First-principles data

ScTaMn4 in P-6m2 by r2SCAN+rVV10 => D(E) averaged from about 0.4 eV below to about 0.4 eV above E_F 1.189 states/eV per atom
PrMn4Fe2Ge6 in Cmm2 by DFT (PBE) => cell volume per atom 15 Å³ per atom
NaSbSeTe, sheet, -1.2% uniaxial strain along a shortest lattice vector by DFT (PBEsol) => lateral strain ε_lat (in-plane) 0.629 %
Mg3HgO4 in Cmmm, -2.25% biaxial strain in the (100) plane by PET-OMAD-S (machine-learned potential) => strain energy 8.498 meV/atom, avg. in-plane stress (+ = tension) -5.649 GPa
PtS₄Ti in No. 156 by PBE+D3(BJ) => calculated E_gap 0.0 eV
AlTaO4 in Cmc21, +1.5% uniaxial strain along [001] by DFT (PBE) => calculated E_gap 3.6 eV
Ni₅PdSn₂ in No. 25, +6.75% shear strain between [100] and [010] by DFT (PBE) => D(E) averaged from about 0.2 eV below to about 0.2 eV above E_F 0.655 states/eV per atom, strain energy 11.80 meV/atom, shear stress τ 3.981 GPa
BrCsKNO₈ in No. 119 by SevenNet-0 (machine-learned potential) => cell volume per atom 18 Å³ per atom
Cu₆Ir₃Pt in No. 187, at 6 GPa by DFT (PBEsol) => cell volume per atom 13 Å³ per atom
MgZrSb2 in R-3m, on the lattice of MgZrBi2 by DFT (PBE) => D(E) averaged from about 0.2 eV below to about 0.2 eV above E_F 0.395 states/eV per atom, mean magnitude of the group velocity on the Fermi surface 4.823 10⁵ m/s
In₂N₇Sc₅ in No. 139 by DFT (PBEsol) => cell volume per atom 12 Å³ per atom
ordered Sn₀.₃₁₂₅Ge₀.₄₃₇₅Si₀.₂₅ in No. 156 by DFT-LDA => enthalpy of formation 0.1 eV/atom
AlN₄Y₃ in No. 8 by optB88-vdW (remark: doubtful) => hole eff. mass (directional harmonic avg.) 0.664 m_0
Fe2Co3PtNi6 in Pm by r2SCAN meta-GGA => magnetic moment per atom 1.3 Bohr magnetons per atom
Cs2PbGeI6 in Fm-3m by r2SCAN meta-GGA => cell volume per atom 46 Å³ per atom
GaS, free-standing 2D crystal, +3% biaxial strain in its plane by LAK => EA 3.9 eV
GaInO₃ in No. 148 by GW (G0W0@PBE) => calculated direct band gap 3.362 eV [experimental value: GaInO3 (β-Ga2O3 type, C2/m): band gap 3.3 eV (approximate)]
Al₆As₅P in No. 156 by PW91 => calculated E_gap 1.6 eV
AlGaO₃ in No. 62, on the lattice of ScGaO3 by HSE03 => calculated E_gap 3.2 eV [experimental value: AlGaO3 (alloy, R-3c): band gap 6.45 eV (film, XPS energy-loss onset)]
Al₂CS in No. 160 by DFT (PBEsol) => hole eff. mass (directional harmonic avg.) 0.482 m_0
Co₃Fe₄Mn in No. 35 by MACE-MPA-0 (machine-learned potential) => minimum optical phonon frequency ω_min at the Γ point (imaginary modes negative) 37.40 cm-1
SnSi5C6 in P3m1 by GFN1-xTB (tight binding) => isotropic aggregate V_S 5.598 km/s, elastic Debye temperature θ_D 816.8 K
Cu₂GeMn₂Sb in No. 25, +2% biaxial strain in the (100) plane, other dimensions held by DFT (PBEsol) => magnetic moment per atom 1.0 Bohr magnetons per atom
ordered Zn₃P₀.₅As₁.₅ in No. 166 by DFT-LDA => cell volume per atom 19 Å³ per atom